crystal & symmetry & system & theory & volume [Å³/atom] & lab value \\
\hline
lanthanum silver tantalum oxide (LaAgTa$_2$O$_7$) & I-4m2 & - & PBE & 15.2 & - \\
Sb2Te3 & R-3m & at 3 GPa & PBE+D3(BJ) & 29.4 & Sb2Te3 (R-3m) at ambient pressure: volume 31.24 Å³/atom (diffraction) \\